Mg2SnSiSb4 (space group I-4, No. 82) was studied in DFT-PBEsol, where its crystallographic density Dx equals 4.415 g cm⁻³, its average distance from each atom to its closest neighbor equals 2.668 Å, its unit cell dimension a equals 6.453 Å, its lattice constant c equals 12.33 Å and its Sb-site bond distance averaged over the first neighbor shell equals 2.579 Å. Hf2MoNbO8 (space group Amm2) was studied in DFT-PBEsol, where its crystallographic density Dx equals 8.983 g cm⁻³, its average distance from each atom to its closest neighbor equals 2.094 Å, its unit cell dimension a equals 3.534 Å, its b equals 7.071 Å, its lattice constant c equals 9.970 Å and its Mo-site bond length averaged over the 8 nearest neighbours equals 2.149 Å. Within DFT-PBEsol, HfSiO4 (space group P21, No. 4) is found to have a crystallographic density Dx of 7.371 g cm⁻³, an average distance from each atom to its closest neighbor of 1.778 Å, a unit cell dimension a of 4.573 Å, a b of 5.040 Å, a lattice constant c of 5.293 Å and a cell angle beta (conventional cell) of 91.96 °. As measured, HfSiO4 (hafnon, zircon type, I41/amd) has a density of 6.976 g/cm³ (from X-ray cell). TiMoSe4 (space group P-3m1) was studied in rev-vdW-DF2, where its crystallographic density Dx equals 6.156 g cm⁻³, its average distance from each atom to its closest neighbor equals 2.552 Å, its unit cell dimension a equals 3.414 Å, its lattice constant c equals 12.29 Å and its Mo-site bond length averaged over the 6 nearest neighbours equals 2.569 Å. B2 LiAg was studied in DFT-PBE, where its crystallographic density Dx equals 5.962 g cm⁻³, its average distance from each atom to its closest neighbor equals 2.749 Å, its unit cell dimension a equals 3.174 Å and its Ag-site bond length averaged over the 8 nearest neighbours equals 2.749 Å. In the lab, it shows a density of 5.99 g/cm³ (CsCl type) and a = 3.168 Å (X-ray diffraction). Within DFT-PBEsol, Li4MoO4 (space group I4/m, No. 87) is found to have a crystallographic density Dx of 3.382 g cm⁻³, an average distance from each atom to its closest neighbor of 1.910 Å, a unit cell dimension a of 7.623 Å, a lattice constant c of 3.172 Å and a Mo-site bond length averaged over the 4 nearest neighbours of 1.912 Å. Within DFT-PBEsol, RhAgCd4 (space group I4/mmm) is found to have a crystallographic density Dx of 8.599 g cm⁻³, an average distance from each atom to its closest neighbor of 2.755 Å, a unit cell dimension a of 6.611 Å, a lattice constant c of 5.836 Å and an Ag-site bond length averaged over the 10 nearest neighbours of 2.788 Å. Ta2O5 (space group Pbam, No. 55) was studied in DFT-PBEsol, where its crystallographic density Dx equals 6.018 g cm⁻³, its average distance from each atom to its closest neighbor equals 1.864 Å, its unit cell dimension a equals 5.710 Å, its b equals 11.95 Å, its lattice constant c equals 3.574 Å and its d_min(Ta–any atom) equals 1.821 Å. Experimentally, Ta2O5 (phase not stated) has a density of 8.2 g/cm³ (printed as specific gravity). Within DFT-r2SCAN, HfZr3O8 (space group C222) is found to have a crystallographic density Dx of 5.625 g cm⁻³, an average distance from each atom to its closest neighbor of 2.067 Å, a unit cell dimension a of 5.669 Å, a b of 10.66 Å, a lattice constant c of 5.669 Å and a Zr-site bond length averaged over the 6 nearest neighbours of 2.099 Å. Within rev-vdW-DF2, PbSiCSn (space group R3m) is found to have a crystallographic density Dx of 7.279 g cm⁻³, an average distance from each atom to its closest neighbor of 2.389 Å, a unit cell dimension a of 3.309 Å, a lattice constant c of 52.84 Å and a Pb-site bond distance averaged over the first neighbor shell of 3.175 Å. Within DFT-r2SCAN, SrCaHf2O6 (space group Fm-3m, No. 225) is found to have a crystallographic density Dx of 6.994 g cm⁻³, an average distance from each atom to its closest neighbor of 2.220 Å, a unit cell dimension a of 8.201 Å and a Hf-site bond length averaged over the 6 nearest neighbours of 2.050 Å. Within DFT-PBE, BaSrHf2O6 (space group Fm-3m, No. 225) is found to have a crystallographic density Dx of 7.731 g cm⁻³, an average distance from each atom to its closest neighbor of 2.261 Å, a unit cell dimension a of 8.351 Å and a Hf-site bond length averaged over the 6 nearest neighbours of 2.088 Å. Ba2TiSnO6 (space group Fm-3m, No. 225) was studied in DFT-PBE, where its crystallographic density Dx equals 6.478 g cm⁻³, its average distance from each atom to its closest neighbor equals 2.187 Å, its unit cell dimension a equals 8.198 Å and its Sn-site bond length averaged over the 6 nearest neighbours equals 2.103 Å. Within DFT-PBE, NbWRh3Co3 (space group P-4m2, No. 115) is found to have a crystallographic density Dx of 11.93 g cm⁻³, an average distance from each atom to its closest neighbor of 2.606 Å, a unit cell dimension a of 3.748 Å, a lattice constant c of 7.551 Å and a Nb-site bond length averaged over the 12 nearest neighbours of 2.701 Å. NiCuAl2 (space group P4/mmm, No. 123) was studied in DFT-PBEsol, where its crystallographic density Dx equals 5.971 g cm⁻³, its average distance from each atom to its closest neighbor equals 2.515 Å, its unit cell dimension a equals 4.103 Å, its lattice constant c equals 2.910 Å and its Ni-site bond length averaged over the 8 nearest neighbours equals 2.515 Å. Within DFT-PBEsol, Sc2YInO6 (space group Cm, No. 8) is found to have a crystallographic density Dx of 4.982 g cm⁻³, an average distance from each atom to its closest neighbor of 2.071 Å, a unit cell dimension a of 12.05 Å, a b of 3.248 Å, a lattice constant c of 6.908 Å and a cell angle beta (conventional cell) of 106.1 °. CSi2 (space group P3m1, No. 156) was studied in DFT-r2SCAN, where its crystallographic density Dx equals 2.956 g cm⁻³, its average distance from each atom to its closest neighbor equals 1.959 Å, its unit cell dimension a equals 3.218 Å, its lattice constant c equals 8.541 Å and its C-site bond length averaged over the 4 nearest neighbours equals 1.934 Å. PtSSe (space group P-6m2) was studied in PBE+D3(BJ), where its crystallographic density Dx equals 9.054 g cm⁻³, its average distance from each atom to its closest neighbor equals 2.505 Å, its unit cell dimension a equals 3.486 Å, its lattice constant c equals 10.67 Å and its Pt-site bond length averaged over the 6 nearest neighbours equals 2.505 Å. Within DFT-PBEsol, Au4Ag5Sb3 (space group P3m1, No. 156) is found to have a crystallographic density Dx of 12.33 g cm⁻³, an average distance from each atom to its closest neighbor of 2.840 Å, a unit cell dimension a of 4.713 Å, a lattice constant c of 11.85 Å and a Sb-site bond distance averaged over the first neighbor shell of 3.085 Å. Ge2SnN4 (space group Pm, No. 6) was studied in DFT-r2SCAN, where its crystallographic density Dx equals 5.549 g cm⁻³, its average distance from each atom to its closest neighbor equals 1.864 Å, its unit cell dimension a equals 8.267 Å, its b equals 3.195 Å, its lattice constant c equals 8.268 Å and its cell angle beta (conventional cell) equals 118.7 °. Within DFT-PBEsol, AlTaC2 (space group P3m1, No. 156) is found to have a crystallographic density Dx of 8.149 g cm⁻³, an average distance from each atom to its closest neighbor of 2.036 Å, a unit cell dimension a of 3.404 Å, a lattice constant c of 14.13 Å and a Ta-site bond distance averaged over the first neighbor shell of 2.134 Å. Within DFT-PBE, Ba2SrHf3O9 (space group P4/mmm, No. 123) is found to have a crystallographic density Dx of 7.853 g cm⁻³, an average distance from each atom to its closest neighbor of 2.259 Å, a unit cell dimension a of 4.187 Å, a lattice constant c of 12.56 Å and a Hf-site bond length averaged over the 5 nearest neighbours of 2.090 Å. MnP2O7 (space group P63/m) (spins alternating (0001) planes) was studied in DFT-PBEsol, where its crystallographic density Dx equals 3.086 g cm⁻³ and its average distance from each atom to its closest neighbor equals 1.567 Å. Within DFT-PBE, AlB5N6 (space group P31m, No. 157) is found to have a crystallographic density Dx of 3.440 g cm⁻³, an average distance from each atom to its closest neighbor of 1.595 Å, a unit cell dimension a of 4.613 Å, a lattice constant c of 4.325 Å and a B-site bond length averaged over the 4 nearest neighbours of 1.592 Å. fcc Rh was studied in DFT-PBEsol, where its crystallographic density Dx equals 12.65 g cm⁻³, its average distance from each atom to its closest neighbor equals 2.673 Å, its unit cell dimension a equals 3.780 Å and its Rh-site bond length averaged over the 12 nearest neighbours equals 2.673 Å. Experimentally, it has a density of 12.44 g/cm³ (at STP) and a = 3.8 Å (fcc). AuBi3 (space group P4/mmm, No. 123) was studied in DFT-PBEsol, where its crystallographic density Dx equals 11.37 g cm⁻³, its average distance from each atom to its closest neighbor equals 2.861 Å, its unit cell dimension a equals 3.166 Å, its lattice constant c equals 12.01 Å and its d_min(Au–any atom) equals 2.760 Å. Within DFT-PBE, MoNi2Al (space group Fm-3m, No. 225) is found to have a crystallographic density Dx of 7.742 g cm⁻³, an average distance from each atom to its closest neighbor of 2.558 Å, a unit cell dimension a of 5.908 Å and a Mo-site bond length averaged over the 8 nearest neighbours of 2.558 Å. ZrSnSi2O8 (space group Pm, No. 6) was studied in DFT-PBEsol, where its crystallographic density Dx equals 5.392 g cm⁻³, its average distance from each atom to its closest neighbor equals 1.864 Å, its unit cell dimension a equals 4.455 Å, its b equals 2.974 Å, its lattice constant c equals 9.159 Å and its cell angle beta (conventional cell) equals 90.01 °. Within DFT-PBEsol, tetragonal PdF2 is found to have a crystallographic density Dx of 5.982 g cm⁻³, a unit cell dimension a of 4.816 Å, a lattice constant c of 3.457 Å and a Pd-site bond length averaged over the 6 nearest neighbours of 2.145 Å. In experiments on PdF2 (P42/mnm), the density is 5.8 g/cm³ (tetragonal) and a = 4.94, c = 3.36 Å (rutile type). In4PAs2Sb (space group P3m1, No. 156) (P3m1 ordered phase, 10% dissimilar pairs) was studied in DFT-r2SCAN, where its crystallographic density Dx equals 5.376 g cm⁻³, its average distance from each atom to its closest neighbor equals 2.643 Å, its unit cell dimension a equals 4.352 Å and its lattice constant c equals 28.69 Å. CdIn (space group Pm-3m, No. 221) was studied in DFT-PBE, where its crystallographic density Dx equals 7.274 g cm⁻³, its average distance from each atom to its closest neighbor equals 3.230 Å, its unit cell dimension a equals 3.729 Å and its d_min(In–any atom) equals 3.230 Å. InB3N3As (space group Pmm2, No. 25) was studied in r²SCAN+D3(BJ), where its crystallographic density Dx equals 4.261 g cm⁻³, its average distance from each atom to its closest neighbor equals 1.587 Å, its unit cell dimension a equals 2.886 Å, its b equals 6.653 Å, its lattice constant c equals 5.362 Å and its In-site bond length averaged over the 3 nearest neighbours equals 1.981 Å.